HSE06 predicts that Ba3P14 (space group C2) has a calculated Eg (direct) of 2.20 eV. HSE06 predicts that LaCrS3 (space group Pnma) has a calculated Eg (direct) of 1.28 eV. HSE06 gives OsGa3 (space group P42/mnm) a calculated Eg (direct) of 1.48 eV. r²SCAN predicts that Cd3MnTe2Se2 (space group C2) has a calculated Eg (direct) of 1.26 eV. r²SCAN+rVV10 predicts that Li7Ag5S6 (space group C2) has a calculated Eg (direct) of 2.42 eV. HSE06 gives Hg2RhTaO6 (space group R-3) a calculated Eg (direct) of 2.92 eV. HSEsol predicts that Tl3SbS4 (space group I-43m) has a calculated Eg (direct) of 1.99 eV, a crystal density of 6.39 g cm⁻³ and an E_hull (compound itself excluded from the hull) of 30 meV atom⁻¹. Experimentally, Tl3SbS4 (P1) has a density of 6.45 g/cm³ (X-ray density, X-ray diffraction). HSEsol gives zinc-blende GaSb (space group F-43m) a calculated Eg (direct) of 0.89 eV, a crystal density of 5.66 g cm⁻³ and an E_hull (compound itself excluded from the hull) of -227 meV atom⁻¹. In experiments on it, the band gap is 0.7 eV (zincblende, 300 K) and the density is 5610 kg/m³ (zincblende, 298 K). r²SCAN predicts that MnVTe2 (space group P-3m1) has a calculated Eg (direct) of 0.82 eV. HSE06 predicts that HgAuSBr (space group Pbcm) has a calculated Eg (direct) of 2.80 eV. HSE06 gives Lu3YTeSe5 (space group Cm) a calculated Eg (direct) of 1.50 eV. HSE06 gives Cs2AgYF6 (space group Fm-3m) a calculated Eg (direct) of 5.62 eV, a crystal density of 4.73 g cm⁻³ and an E_hull (compound itself excluded from the hull) of -10 meV atom⁻¹. HSE06 predicts that CsLuS2 (space group R-3m) has a calculated Eg (direct) of 3.76 eV. HSE06 predicts that CsZnAuS2 (space group Cmme) has a calculated Eg (direct) of 2.75 eV. r²SCAN predicts that magnesium disulfate (space group P212121) has a calculated Eg (direct) of 6.42 eV. HSE06 gives dilead oxide sulfate (space group C2/m) a calculated Eg (direct) of 4.48 eV. HSE06 predicts that BaZrF6 (space group Cmme) has a calculated Eg (direct) of 8.87 eV, a crystal density of 4.69 g cm⁻³ and an E_hull (compound itself excluded from the hull) of -4 meV atom⁻¹. HSE06 predicts that RbMgAs (space group P213) has a calculated Eg (direct) of 1.66 eV. HSE06 gives BaMg3SiN4 (space group P-1) a calculated Eg (direct) of 3.28 eV. In the lab, it shows a band gap of 4.0 eV (approximate). r²SCAN gives Li2VH4 (space group Pbam) a calculated Eg (direct) of 1.74 eV. HSE06 predicts that CaBe3O4 (space group Ama2) has a calculated Eg (direct) of 5.88 eV. HSE06 predicts that CsYW2O8 (space group P4/nnc) has a calculated Eg (direct) of 6.01 eV, a crystal density of 6.11 g cm⁻³ and an E_hull (compound itself excluded from the hull) of 40 meV atom⁻¹. r²SCAN gives potassium sulfocyanate (space group Cm) a calculated Eg (direct) of 5.04 eV. r²SCAN0 predicts that potassium hexafluoroantimonate(V) (space group R-3m) has a calculated Eg (direct) of 9.13 eV, a crystal density of 3.75 g cm⁻³ and an E_hull (compound itself excluded from the hull) of 6 meV atom⁻¹. Measurements on KSbF6 (cubic, Ia-3) find a density of 3.457 g/cm³.